| formula | symmetry | case | functional | remark | result | observed |
|---|---|---|---|---|---|---|
| SiC | P3m1 | - | non-SCC DFTB (tight binding) | - | energy relative to the P63mc structure 1.12 meV/atom | - |
| Au10CdSn | C2 | biaxial ε_∥ = -1.5%, (001) plane | PBEsol | - | volume 17.7 Å³/atom | - |
| GaAlN2 | Pmn21 | +1.5% biaxial strain in the (100) plane | PBEsol | - | volume 11.1 Å³/atom | - |
| AgCuAl2 | Cm | - | PBE | - | density of states within about 0.2 eV of the Fermi level 0.335 states/eV per atom; mean Fermi velocity 9.408 10⁵ m/s; Drude plasma energy (mean over directions) 8.228 eV; resistivity times mean free path, ρλ (mean over directions) 8.261 10⁻¹⁶ Ω m² | - |
| MnPtTe2 | P-3m1 | +1.5% uniaxial strain along [11-20] | PBE | - | net moment 0.00 μB/atom | - |
| Bi4PO4Cl | C2/m | -1% biaxial strain in the (001) plane | MACE-MPA-0 (machine-learned potential) | - | volume 20.0 Å³/atom | - |
| Sc2GaN3 | Immm | under uniaxial strain of +3.6% in the [100] direction, other dimensions fixed | PBEsol | - | calculated band gap 0.73 eV | - |
| LaAgZn | P-6m2 | - | r2SCAN | - | density of states within about 0.2 eV of the Fermi level 0.668 states/eV per atom | - |
| ScPbPCl2 | P-6m2 | - | r2SCAN+rVV10 | - | calculated smallest direct gap 1.134 eV | - |
| LiMnAs | P4/nmm | uniaxial strain ε = -1% along [110] | PET-OMat-S (machine-learned potential) | - | energy relative to the unstrained cell 0.692 meV/atom; uniaxial stress, positive in tension -1.531 GPa | - |
| ordered TiCl1.5Br1.5 | - | sheet, under an in-plane biaxial strain of +1% | HSE06 | - | largest spin moment on one atom 0.909 μB | - |
| NbW3C4 | Imm2 | biaxial ε_∥ = +3%, (100) plane | PBE | - | lattice constant a 2.898 Å; lattice constant b 11.78 Å; lattice constant c 5.275 Å; density 12.78 g/cm³; mean distance to the nearest neighbour 2.236 Å; shortest distance from C to its first shell of neighbours 2.220 Å | - |
| InCuO | P4322 | - | r2SCAN | - | volume 18.1 Å³/atom | - |
| RhCo2 | P-6m2 | uniaxial strain ε = -1% along [0001] | PBE | - | net moment 1.36 μB/atom | - |
| SnGe2N4 | R3m | - | PBEsol | without LO-TO splitting | top optical phonon 840 cm-1 | - |
| AgMg2GaSe4 | Pmn21 | biaxial ε_∥ = +2.4%, (010) plane | r2SCAN | - | longest distance from Mg to its first shell of neighbours 2.610 Å; strain normal to the (010) plane -2.505 % | - |
| Sn2HF | P-4m2 | at 6 GPa | PBE | - | volume 17.0 Å³/atom | - |
| zinc-blende ZnSe | F-43m | - | PBEsol | - | volume 23.0 Å³/atom | volume 22.55 Å³/atom (diffraction) |
| LaTiAl4 | P6/mmm | - | PET-MAD-S 1.6 (machine-learned potential) | without LO-TO splitting | top optical phonon 366 cm-1 | - |
| GaInBN3 | P3m1 | - | HSE06 | - | calculated band gap 1.81 eV | - |
| RuAs2 | Pnnm | keeping the RuP2 lattice | AM05 | doubtful: the gap is so narrow that the bands may be inverted | mean electron mass 0.63 m_e | - |
| ZrMo3S8 | Pmm2 | biaxial ε_∥ = -2.4%, (010) plane | rev-vdW-DF2 | doubtful: the average over energy may be far from the value at the Fermi level itself, and can even change the other way | density of states within about 0.4 eV of the Fermi level 0.312 states/eV per atom | - |
| VW3MoC4N | Cm | - | r2SCAN | - | density of states within about 0.2 eV of the Fermi level 0.150 states/eV per atom | - |
| NbWV2O8 | P2/m | uniaxial strain ε = +0.75% along [100] | PBE | - | net moment 0.34 μB/atom | - |
| spinel Si3N4 | - | - | vdW-DF-cx | - | volume 8.4 Å³/atom | Si3N4 (P63/m): volume 10.39 Å³/atom (200 K, diffraction) |
| InGa3Se2S2 | P3m1 | at 3 GPa | optB86b-vdW | - | hole mass (harmonic mean over directions) 0.259 m_e | - |
| GaH2F | P4/mmm | - | PW91 | - | volume 12.0 Å³/atom | - |
| TiVSi4 | Amm2 | - | LDA (VWN) | - | density of states within about 0.2 eV of the Fermi level 0.513 states/eV per atom | - |
| ZrSiS4 | R-3m | - | PET-OMat-S (machine-learned potential) | - | lowest optical phonon at the zone centre (negative if imaginary) -207.8 cm⁻¹ | - |
| SnSi2O6 | C2 | - | revTPSS | - | mean electron mass 0.58 m_e | - |
| ordered Ga0.5Al0.5P0.5Sb0.5 | P3m1 | - | optB86b-vdW | - | energy of formation -0.28 eV/atom | - |
| CaH2O2 | - | sheet, keeping the CdH2O2 lattice | LDA+U | - | calculated smallest direct gap 3.766 eV | - |